Compound  Symmetry  System  Theory  Remark  Result  measured
Ir4Ni(0001)  R-3m  10.7 Å thick film  r2SCAN  -  calculated energy band gap 0.00 eV  -
ordered Ga0.75Al0.25As0.5Sb0.5  Pm  point defect Zn_Ga (site 3 of 3), 1 in every 12 substituted  r2SCAN  -  energy of substitution 0.51 eV  -
Ca3Cu2Zn2Sb4  P-3m1  point defect Ga_Zn, 1 in every 6 substituted  SevenNet-l3i5 (machine-learned potential)  -  energy of substitution 0.21 eV  -
ScFeSi(100)  I4/mmm  5.8 Å thick film  PBEsol  -  WF 4.26 eV  -
In6P2AsSb3  Pm  -  r2SCAN  -  length of lattice vector a 7.691 Å; unit-cell parameter b 4.427 Å; unit-cell parameter c 10.85 Å  -
SrInAlS4  P4/nbm  -  r2SCAN  -  bulk modulus B_0 37 GPa  -
Rh8Co  I4/mmm  (001) surface, 7.5 Å film  LDA  not the ground state; doubtful: it includes the strain energy of another functional's geometry  γ_surf 3.17 J/m²  -
Ag2HgI4(101)  I-42m  5.7 Å thick film  HSE12s  -  calculated energy band gap 3.07 eV  Ag2HgI4 (I-4): band gap = 2.45 eV (nanostructure, diffuse reflectance)